When a Hg_{i}^{0} center in orthorhombic ordered Hg0.75Zn0.25Te [Amm2] (simulation box of 32 atoms) is calculated with HSE06, the calculated largest Eg near the Fermi energy is 0.358 eV and the calculated E_gap (HOMO-LUMO) is 0.358 eV.

When a Sc_{Sr} center in tetragonal perovskite strontium hafnate (1-in-6 replacement) is calculated with HISS (remark: doubtful: the cell's symmetry or starting geometry may have kept it from a lower structure), the calculated largest Eg near the Fermi energy is 4.115 eV and the calculated E_gap (HOMO-LUMO) is 2.385 eV. When undoped SrHfO3 (cubic perovskite, Pm-3m) is measured, the band gap is 6.1 eV.

When a Zr_{Hf} center in monoclinic hafnium tetraiodide [P2/c] (doped with 12.5% zirconium) is calculated with r2SCAN+D3(BJ), the calculated largest Eg near the Fermi energy is 2.237 eV and the calculated E_gap (HOMO-LUMO) is 2.237 eV.

We ran r2SCAN on Au substituting for Hg in HgZn2S2Se [P3m1] (1 in 4) (remark: doubtful: the moment doesn't fit the electron count, so bands are partly filled on this k-mesh) and found that its calculated largest Eg near the Fermi energy is 0.678 eV and its calculated E_gap (HOMO-LUMO) is 0.000 eV.

We ran optPBE-vdW on orthorhombic CaY2Se4 [Imma] and found that its calculated largest Eg near the Fermi energy is 1.137 eV and its calculated E_gap (HOMO-LUMO) is 1.137 eV.

When a V_{O}^{0} center in trigonal ScPbIO6 [P312] (simulation box of 27 atoms) is calculated with HSE06, the calculated largest Eg near the Fermi energy is 3.103 eV and the calculated E_gap (HOMO-LUMO) is 3.103 eV.

We ran CAM-B3LYP on a V_{In}^{0} center in tetragonal indium arsenate [I41/amd] (simulation box of 36 atoms) (remark: doubtful) and found that its calculated largest Eg near the Fermi energy is 5.156 eV, its calculated E_gap (HOMO-LUMO) is 5.156 eV, its net spin magnetisation per cell is 1 μ_B and its max. atomic spin moment ms is 0.726 μ_B.

We ran r2SCAN+D3(BJ) on an I_{Te} center (site 3 of 4) in monoclinic InGa5Te4S2 [Cm] (doped with 8.33% iodine) and found that its calculated largest Eg near the Fermi energy is 1.070 eV and its calculated E_gap (HOMO-LUMO) is 0.000 eV.

We ran HSE06 on a V_{O}^{0} center (1-fold site) in trigonal KFeMo2O8 [P-3m1] (simulation box of 36 atoms) (remark: doubtful) and found that its calculated largest Eg near the Fermi energy is 2.371 eV, its calculated E_gap (HOMO-LUMO) is 0.000 eV, its net spin magnetisation per cell is 13 μ_B and its max. atomic spin moment ms is 4.133 μ_B.

When trigonal HfZr2S4Se2 [P-3m1] is calculated with rev-vdW-DF2, the calculated largest Eg near the Fermi energy is 0.551 eV and the calculated E_gap (HOMO-LUMO) is 0.551 eV.

When a S_{O} center (site 2 of 3) in monoclinic barium tungstate [P21/m] (1-in-16 replacement) is calculated with HSE06, the calculated largest Eg near the Fermi energy is 3.721 eV and the calculated E_gap (HOMO-LUMO) is 3.721 eV.

When a Si_{Ge} center in BGO (bismuth germanate) (1-in-6 replacement) is calculated with HISS, the calculated largest Eg near the Fermi energy is 5.770 eV and the calculated E_gap (HOMO-LUMO) is 5.770 eV. When undoped Bi4Ge3O12 (eulytite, I-43d) is measured, the band gap is 4.1 eV (298 K, approximate value).

We ran HSE12s on a Rh_{Co} center in rhombohedral Mg2Co3CuO8 [R3m] (1-in-6 replacement) (remark: doubtful) and found that its calculated largest Eg near the Fermi energy is 1.055 eV.

When a Bi_{Sn} center (6-fold site) in orthorhombic SrSn2Te3 [Pmc21] (1-in-8 replacement) is calculated with M06-SX (remark: doubtful: a hybrid seldom loses a moment, so this one has probably kept a false state from its start), the calculated largest Eg near the Fermi energy is 0.717 eV, the calculated E_gap (HOMO-LUMO) is 0.000 eV, the net spin magnetisation per cell is 0.000 μ_B and the max. atomic spin moment ms is 0.000 μ_B.

When a Ni_{Ge} center in post-perovskite magnesium metagermanate (1-in-6 replacement) is calculated with HSE06, the calculated largest Eg near the Fermi energy is 2.867 eV and the calculated E_gap (HOMO-LUMO) is 2.867 eV. Measurements on undoped MgGeO3 (Pbca) find an optical gap of 5.68 eV (polycrystal, 295 K, diffuse reflectance).

When Li4Sr3Ge2N6 [C2/m] is calculated with PBEsol, the calculated largest Eg near the Fermi energy is 2.195 eV and the calculated E_gap (HOMO-LUMO) is 2.195 eV.